Simulation summary

MFM capacitor at V = 0 (film: Pca21 Hf0.5Zr0.5O2 (001), both electrodes: TiN (111) with N termination), 8 cation planes thick, ordered alloy, rock-salt TiN strained to fit the film, abrupt single-domain model, polarization counted from cubic fluorite, with 1/2 O added and 1/2 H added for each outermost cation at its top interface, at the bottom electrode by PBEsol on r2SCAN+rVV10 geometries (remark: the same calculation in r2SCAN+rVV10 missed its lab check; an electrode reconstructed; includes any change in the interface's bonding) => n-type SBH difference between polarization states (away from minus toward the electrode) -2.09 eV
reaction Pt(MeCp)(CH3)3* → Pt(cyclo[C(CH2)CHCHCHCH])(CH3)3* + H* on Pt(111) by harmonic transition-state theory on r2SCAN+rVV10//rev-vdW-DF2 (remark: the same calculation in rev-vdW-DF2 missed its lab check on barriers; an adsorbate's ring lies on the surface, and has nearly left its metal) => log10(k_rev/s⁻¹) at 300 °C, per site at unit coverages -6.4
wurtzite ZnO (P63mc), Ir on Zn's site, charge +1, spin 1, about Cs symmetry, nucleus: Ir with 5 O at 2.01 to 2.14 Å, part of the defect and with the most spin by PBEsol on HSE06 geometries (remark: transition-metal guests' couplings missed their lab check; much of the isotropic part may be the PAW potential's error; the PAW potential made test molecules' isotropic parts too large; the orbital term is left out, and may be large; the isotropic part lacks core polarization) => isotropic ¹⁹³Ir hyperfine coupling a -1.84 MHz
Si(OH)F2-GeH3 + H2O2 reaction in water (Si–Ge bond oxidation, cluster model of SiGe), 3 extra explicit H2O, [etchant] = 1 M, multistep oxidation pathway by r2SCAN-D4/SMD//B3LYP-D4 (remark: this method missed its lab check; the change with temperature is unreliable; ωB97M-V's barriers for Ge and SiGe are far above those from measured etch rates) => log10 of the reaction rate per bond in 1/s from the Eyring equation at 80 °C with 1 M etchant 6.9
Hf0.25Zr0.75O2:Sc (Pca2₁, 12.5% cation-site substitution, 3.12% of O sites vacant for charge balance), zero external stress, single Zr21Hf7Sc4O62 SQS cell, concerted ferroelectric switching via tetragonal geometry by r2SCAN+rVV10 => mean anion displacement between the two polarization states, relative to the cations 0.452 Å, path-averaged Z* per anion -1.97 e
a-GeSe, reaction Ge-Se + CH3OH → Ge-OCH3 + H-Se of one molecule with one Ge-Se bond, at one 2.58 Å bond picked as typical, with the attacked Ge bonded to 2 Se and 1 Ge, and the leaving Se to 3 Ge at angles of 92° and 93° to the bond by rev-vdW-DF2 on r2SCAN+rVV10 geometries (remark: barely checked against measurements; a learned potential made the glass; other bonds change too; probably about 0.2 eV too low, to judge by coupled cluster on molecules) => transition-state energy above the molecule's lowest state beside the bond 1.78 eV
β-trisilicon tetranitride, B at an interstitial site (B_i) by r2SCAN meta-GGA => d_min(B–Si), q = -4 1.85 Å
monoclinic ZrO2 (P21/c), Sc on Zr's site next to interstitial H, in its lowest form at each charge by HSE06 hybrid DFT (remark: the pair may not be bound; not checked against measurements) => CTL (0/-2) referenced to the valence band edge, cell volume changed hydrostatically by -1.5% 4.353 eV, CTL (0/-2) referenced to the valence band edge, cell volume changed hydrostatically by +1.5% 4.278 eV, Fermi level above E_V at which the stable charge state changes between 0 and -2, with +2% biaxial strain in the (001) plane 4.217 eV, ε(0/-2) − E_VBM under [100] uniaxial stress at -1% strain 4.359 eV, ε(0/-2) − E_VBM under [100] uniaxial stress at +1% strain 4.254 eV
thermal atomic layer deposition of Ti5Si3 from Ti(C6H6)2 followed by SiH4 on the mixed Si/Ti-terminated Ti5Si3(0001) surface, doses: 10 Pa for 2 s then 100 Pa for 10 s, with 5 s purges by a mean-field microkinetic model on rev-vdW-DF2 (worse than guessing on published processes) (remark: this model missed its lab check; growth from the precursor alone may be false; the model has no sink for the precursor's carbon, so any that stays limits growth; no growth of Ti5Si3, with solid TiH2 favoured; that may be false, as this functional puts deposition too far uphill; the lack of growth may be false, as a ligand can't leave in the model) => net Si gain per ALD cycle at a substrate temperature of 100 °C 0.00 atoms/nm², net Ti gain per ALD cycle at a substrate temperature of 100 °C 0.00 atoms/nm²
amorphous Ga-Zn mixed oxide with a molar Ga-to-Zn ratio of 2:1, Zn atom (bonded to 5 O; to 6 O without the defect; 2.43 Å from the defect) at an O vacancy (charge +2; the missing O was bonded to 2 Ga and 1 Zn; nearest metals Zn at 2.4 Å, Ga at 2.5 Å, Ga at 2.8 Å, Ga at 2.9 Å and Zn at 3.3 Å) by r2SCAN meta-GGA (remark: not checked against measurements; a learned potential made the glass; without the cell's charged background, about 0.2 eV higher per unit of positive charge; with the core hole its sign may differ) => initial-state Zn 1s core-level shift (CLS) from the mean Zn binding energy in the defect-free film -0.09 eV, change in the atom's initial-state Zn 1s binding energy on introducing the defect 0.26 eV
reaction SiH4* + Cl* → SiH3* + HCl* on Ni-terminated δ-Ni2Si(100) (axes b < a < c) precovered with 5.7 Cl per nm², surface cell area 1.05 nm² by harmonic transition-state theory on rev-vdW-DF2 (remark: this method missed its lab check on clean surfaces' barriers; the barrier may be too high, as the path starts above the reactants' lowest state) => log10 of the forward reaction rate per site in s⁻¹ at unit coverages and 200 °C -2.4, log10 of the forward reaction rate per site in s⁻¹ at unit coverages and 300 °C 0.4, log10 of the forward reaction rate per site in s⁻¹ at unit coverages and 400 °C 2.4
bare (100) face of MgO, C atom (in a molecule with no bond to the surface; bonded to H, 2 C and Ru; one of 8 alike) of intact adsorbed Ru(EtCp)2, surface concentration Γ = 0.71 nm⁻² by HSE06 ΔSCF on r2SCAN+rVV10 geometries (remark: its lab check passed, but had no case like this) => BE(C 1s) relative to E_vac of the surface prior to adsorption (single-line experimental calibration) 289.26 eV
molybdenum mononitride (Pnma), C at an interstitial site (C_i), another low-energy site, C takes the site of one N and kicks it out, C with 6 Mo neighbors and 0.07 Å from the nearest ideal N site, host N off-lattice by RPBE on rescaled r2SCAN geometries (remark: not checked against measurements) => energy above the r2SCAN most stable configuration, 6-fold Mo-coordinated C with host N shifted from its lattice positions, ZPE not included 0.03 eV
wurtzite aluminium nitride (P63mc), Si–vacancy defect pair (Si_Al–V_Al), charge -1, spin 1/2, about C1 symmetry, nucleus: Al with 4 N at 1.87 to 1.90 Å, 1.87 Å from the atom with the most spin, the lower in isotropic coupling's size of 2 such by DD-PBE0 on HSE06 geometries => quadrupole coupling constant C_Q(²⁷Al) 3.70 MHz, net spin within the atom's Voronoi cell 0.002 electrons
α-cristobalite SiO2(101) with single silanols (one OH per surface Si) at 4.9 per nm², reaction O-WCl3(OH)* + H2O → O-WCl2(OH)2* + HCl (co-reactant's ligand exchange; following O-H* + WCl5 → O-WCl4* + HCl and then O-WCl4* + H2O → O-WCl3(OH)* + HCl; the grafted W is bonded to one O and one OH of the surface), 1.63 nm² surface cell by HSE06-D3(BJ)//r2SCAN+rVV10 (remark: r2SCAN+rVV10 missed its lab check on barriers; a higher saddle may lie on the way; a lower path may exist) => activation energy with respect to the adsorbed reactant 1.13 eV, apparent activation energy (TS relative to the separated reactants) -0.08 eV, E_b,rev referenced to the adsorbed products 0.15 eV, max(E_j − E_i) over all states i and later states j of the reaction path, including the desorbed state 1.40 eV
Eu-doped m-HfO2 (P21/c), 18.8 cat% Eu, with 4.69% compensating O vacancies, σ = 0, single SQS configuration, Hf26Eu6O61 by HSE06 on r2SCAN+rVV10 geometries (remark: not checked against measurements; the polar phase is strongly distorted; a more distorted form of the stress-free polar phase is lower; 4f levels left out) => ΔE_HOMO relative to the polar Pca2_1 phase, aligned at the anions -0.03 eV, ΔE_CBM vs polar Pca21 phase (anion alignment) -0.17 eV
amorphous Ga2O3, O atom (bonded to 3 Ga; 2.86 Å from the defect) at interstitial H (charge -1; as H on metal; nearest metals Ga at 1.5 Å, Ga at 2.6 Å, Ga at 2.6 Å, Ga at 2.7 Å and Ga at 3.4 Å) by r2SCAN meta-GGA (remark: not checked against measurements; a learned potential made the glass; usually not the lowest form at this charge; without the cell's charged background, about 0.2 eV higher per unit of positive charge; with the core hole its sign may differ) => initial-state O 1s core-level shift (CLS) from the mean O binding energy in the defect-free film 0.18 eV, change in the atom's initial-state O 1s binding energy on introducing the defect -0.04 eV
Ni(PF3) adsorbate on NiAl(100), Al-terminated by r2SCAN+rVV10//rev-vdW-DF2 (remark: the same calculation in rev-vdW-DF2 missed its lab check) => formation energy relative to Ni(s), HF(g), PH3(g) and H2(g) -3.58 eV
tetragonal rutile stannic oxide, substitutional Ga on the Sn site (Ga_Sn), charge state +1, free-carrier scattering neglected, defect concentration 1 × 10²⁰ cm⁻³ by HSE06 (partly with r2SCAN force constants) + T-matrix and Boltzmann transport (remark: the same calculation in r2SCAN missed its lab check on dopants that give free carriers; the defect's scattering is probably a little low) => κ_L (⊥ c, 300 K) 28.3 W m⁻¹ K⁻¹, lattice contribution to the thermal conductivity in the c direction at 300 K 39.0 W m⁻¹ K⁻¹
V2N (P-31m), dissolved Mn, rich limits set by the pure elements or spontaneous vacancies, ignoring other compounds by r2SCAN meta-GGA (remark: not checked against measurements; this route is in doubt) => equilibrium activation energy for diffusion by the interstitial mechanism, relative to its most stable site (V-rich limit) 4.32 eV, equilibrium activation energy for diffusion by the interstitial mechanism, relative to its most stable site (N-rich limit) 5.96 eV
AlGa3P4 (P-43m), substitutional W on the Al site (W_Al), ordered phase of the alloy by DD-RSH-CAM => d_min(W–P), q = 0 2.35 Å, displacement of W from the lattice site in charge state 0 0.01 Å, d_min(W–P), q = -1 2.34 Å, displacement of W from the lattice site in charge state -1 0.01 Å
hafnium zirconate (Pc), Si–Si defect pair (Si_Hf–Si_Hf), polar orthorhombic phase, Hf and Zr in alternate (001) planes, charge +1, spin 1/2, about C1 symmetry, nucleus: O with 1 Si at 1.81 Å and 2 Zr at 2.33 to 2.66 Å, with the most spin by HSE06 hybrid DFT (remark: a lower, rearranged state exists) => local p-channel spin population (PAW-sphere projection) 0.604 electrons
hydroxylated hexagonal La2O3(0001), with 10.0 OH per nm², C atom (in C4H13HfN2O; bonded to 3 H and N; one of 4 alike) of the adsorbed product of the step O-Hf(NMe2)3* + H2O → O-Hf(NMe2)2(OH)* + HNMe2 (earlier: Hf(NMe2)4 binds at O-H and loses NMe2 as HNMe2), coverage 0.83 per nm² by HSE06 ΔSCF on r2SCAN+rVV10 geometries (remark: its lab check passed, but had no case like this; one of several forms of this termination; the surface is metastable, as it has a lower form; the product may have lower forms; a little less sure, as it converged slowly) => BE(C 1s) relative to E_vac of the surface prior to adsorption (single-line experimental calibration) 288.99 eV
CdMg3Te4 (P-43m), substitutional Nb on the Mg site (Nb_Mg), chemically ordered alloy, growth conditions giving the lowest formation energy, Δμ(Nb) = -0.17 eV, Δμ(Mg) = -1.2 eV with respect to elemental Nb and Mg by r2SCAN+rVV10 with HSE06 band edges (remark: not checked against measurements) => E_form at the VBM (q = +2) 0.10 eV, E_form at the VBM (q = +1) 0.49 eV, E_form at the VBM (q = 0) 2.47 eV, E_form at the VBM (q = -1) 5.27 eV, E_form at the VBM (q = -2) 8.56 eV, E_form (E_F at midgap) 1.87 eV
amorphous In-Zn mixed oxide with a molar In-to-Zn ratio of 1:2, In atom (bonded to 5 O; 3.07 Å from the defect) at an O vacancy holding one H (charge +1; as H on metal; the missing O was bonded to 1 In and 3 Zn; nearest metals Zn at 1.7 Å, Zn at 2.0 Å, Zn at 2.3 Å, In at 2.8 Å and In at 3.1 Å) by r2SCAN meta-GGA (remark: such values missed their lab check, which had only other elements; a learned potential made the glass; includes a lasting rearrangement of the glass; the sign means little, as η is near 1) => ¹¹⁵In nuclear quadrupole coupling constant (C_Q) 141 MHz, electric field gradient asymmetry parameter 0.90
amorphous In-Zn mixed oxide with a molar In-to-Zn ratio of 5:1, In atom (bonded to 5 O; 3.63 Å from the defect) at interstitial H (charge -1; as H on metal; nearest metals In at 1.9 Å, In at 1.9 Å, In at 3.1 Å, In at 3.3 Å and Zn at 3.4 Å) by LAK on r2SCAN geometries (remark: such values missed their lab check, which had only other elements; a learned potential made the glass; usually not the lowest form at this charge) => ¹¹⁵In nuclear quadrupole coupling constant (C_Q) 213 MHz
Ir(CH2CHCH2)(CO)(a) → Ir(CH2CHCH2)(a) + CO(a) on the iridium (100) surface by optB88-vdW//rev-vdW-DF2 (remark: this method puts whole depositions too far uphill) => ΔE_rxn (species adsorbed separately) -0.13 eV
palladium monosilicide (Pnma), MnP prototype, lattice parameters ordered b < a < c by r2SCAN meta-GGA => cell parameter a 5.580 Å, cell length b 3.454 Å, unit-cell parameter c 6.128 Å; vs measured: a = 5.617, b = 3.391, c = 6.153 Å (diffraction, on the paper's own axes)
aqueous cleavage of the Si-N bond of Si(OPO(OH)2)(OH)2-NHSiH3 (a cluster model of nitride in phosphoric acid) by water (helped by NH3), 1 M etchant, 3 more waters treated explicitly, associative channel by PBE0-D3(BJ)/SMD//B3LYP-D4 (remark: this method missed its lab check; the change with temperature is unreliable; ωB97M-V's Si-N barriers are far below those from measured etch rates) => log10 of the reaction rate per bond in 1/s from the Eyring equation at 80 °C with 1 M etchant 4.3
clean C54 TiSi2(001) surface, C atom (bonded to 3 H and N; C-N 1.46 Å; one of 5 alike) of intact adsorbed SiH(NMe2)3, surface concentration Γ = 0.64 nm⁻² by r2SCAN on r2SCAN+rVV10 geometries (remark: the thin slab distorts; the surface is metastable, as it has a lower form) => initial-state Bader charge of C (no core hole) 0.39 e, highest minus lowest initial-state C 1s core-level shift (CLS) among like atoms 0.28 eV
Si2Cl6(a) → SiCl2SiCl3(a) + Cl(a) on Si-terminated Mo3Si(110) predosed to a coverage of 5.2 I atoms/nm², surface cell area 1.35 nm² by harmonic transition-state theory on rev-vdW-DF2 (remark: this method missed its lab check on clean surfaces' barriers; a lower path may have been missed; only an estimate, as no saddle converged; may be too fast, as any rise to the separated fragments isn't counted) => log10(k_f/s⁻¹) at 200 °C 1.5, log10(k_f/s⁻¹) at 300 °C 3.3, log10(k_f/s⁻¹) at 400 °C 4.6, log10 of the reactive sticking coefficient at 300 °C, neglecting site blocking by the layer -8.6
the reaction Ru(acac)2(CO)2* → Ru(acac)(CO)2* + acac* on Ru(10-15) precovered with 5.9 CO per nm², 1.69 nm² cell, acac: acetylacetonate by harmonic transition-state theory on rev-vdW-DF2 (remark: this method missed its lab check on clean surfaces' barriers; DFT didn't follow the whole path; may be too fast, as any rise to the separated fragments isn't counted) => log10(k_f/s⁻¹) at 200 °C 0.7, log10(k_f/s⁻¹) at 300 °C 3.2, log10(k_f/s⁻¹) at 400 °C 5.0